Calculated properties

RbLaS2 (R-3m), -2% biaxial strain in the (0001) plane | WC | volume 29.0 Å³ per atom; vs experiment: unstrained RbLaS2 (R-3m): volume = 30.54 Å³/atom (293 K, diffraction)
monoclinic intermetallic Au9InSn2 (#3), ε_biax = +1.2% in the (001) plane | DFT-PBEsol | computed band gap 0.00 eV
trigonal SnSi2Ge3 (#156), ε_biax = +1% in the (0001) plane | PET-OMAD-S (machine-learned potential) | volume 23.8 Å³ per atom
trigonal HfCrO2 (hafnium chromium oxide) (#150) | LAK | density of states within about 0.4 eV of the Fermi level 0.399 states/eV per atom | spin polarisation near the Fermi level 46.04 % | largest spin moment on one atom 3.081 μB
monoclinic LiCrF5 (lithium chromium fluoride) (#14) | DFT-r2SCAN | magnetic moment 0.00 μB per atom
orthorhombic InGaAlSb3 (indium gallium aluminum antimonide) (#44) | LAK (remark: doubtful: it includes the strain energy of another functional's geometry) | energy relative to the Cm (form 1) structure 0.220 meV/atom
LaAlO3 (P3m1) | DFT-PBEsol | formation energy -2.78 eV per atom; vs experiment: LaAlO3 (perovskite, R-3c): formation enthalpy = -1801.6 kJ/mol (298 K)
monoclinic ordered Mg0.5Cd0.25Zn0.25O (#6), ε_biax = -0.8% in the (001) plane | DFT-PBE | volume 13.2 Å³ per atom
WO3 (P4/nmm), +3% shear strain between [001] and [110] | DFT-PBE | energy relative to the unstrained cell 2.289 meV/atom | shear stress 1.705 GPa
trigonal intermetallic MnFePtNi9 (#156), ε_biax = -1.6% in the (0001) plane | DFT-PBEsol | strain normal to the (0001) plane 0.981 %
tetragonal ordered Zr0.5Ti0.5CoAs (#115) | DFT (LDA) | elastic constant C13 116.6 GPa | elastic constant C33 319.5 GPa | elastic constant C44 92.65 GPa | Poisson's ratio (Hill average) 0.276 | longitudinal speed of sound in a polycrystal 6.410 km/s | transverse speed of sound in a polycrystal 3.565 km/s
trigonal intermetallic Ir2Ni (#164) | rSCAN | computed band gap 0.00 eV
monoclinic BaSnP2O8 (#12), ε_[001] = +2.4%, uniaxial | SevenNet-0+D3(BJ) (machine-learned potential) | volume 14.5 Å³ per atom; vs experiment: unstrained BaSnP2O8 (C2/m): volume = 14.13 Å³/atom (293 K, diffraction)
Pb3MgSnS5 (I4mm), +3% biaxial strain in the (100) plane | SevenNet-l3i5 (machine-learned potential) | volume 26.3 Å³ per atom
orthorhombic intermetallic RuCoAl (#63), (001) plane strained biaxially by +3%, remaining dimensions unchanged | DFT-PBEsol | magnetic moment 0.69 μB per atom
LaGaO3 (Imma) | DFT-PBEsol | volume 11.7 Å³ per atom; vs experiment: LaGaO3 (Pnma): volume = 11.78 Å³/atom (diffraction)
tetragonal intermetallic PtBi4 (#125), applied [110]–[001] shear of +1.8% | DFT-PBE | mean distance to the nearest neighbour 2.954 Å | shortest distance from Pt to its first shell of neighbours 2.951 Å | longest distance from Pt to its first shell of neighbours 2.964 Å
tetragonal GeO2 (germanium(IV) oxide) (#136), fixed TiO2 cell | DFT-PBEsol | computed band gap 0.60 eV; vs experiment: unstrained GeO2 (rutile, P42/mnm): band gap = 4.68 eV
InGaPAs (R3m) | revPBE | formation energy -0.31 eV per atom
rhombohedral intermetallic PdAl (#166) | SevenNet-0 (machine-learned potential) | shear modulus (Hill average) 35.48 GPa | Young's modulus (Hill average) 99.07 GPa | elastic constant C11 185.9 GPa | elastic constant C12 132.4 GPa | elastic constant C13 134.9 GPa | elastic constant C33 289.3 GPa
orthorhombic ordered Hf0.25Zr0.75O2 (#25) | r²SCAN0 | computed band gap 6.95 eV
tetragonal SrNiMnAs2 (strontium nickel manganese arsenide) (#119) | SevenNet-0 (machine-learned potential) | shear modulus (Hill average) 22.59 GPa | Young's modulus (Hill average) 59.32 GPa | elastic constant C11 97.39 GPa | elastic constant C12 34.07 GPa | elastic constant C13 42.63 GPa | elastic constant C33 56.55 GPa
B2 MgAg, ε_biax = +0.75% in the (111) plane | vdW-DF-C09 | lowest optical phonon at the zone centre (negative if imaginary) 210.8 cm⁻¹
orthorhombic ordered Si0.5Sn0.5 (#44), ε_biax = +1.2% in the (001) plane | PW91 | energy relative to the unstrained cell 2.396 meV/atom | mean in-plane stress, positive in tension 1.119 GPa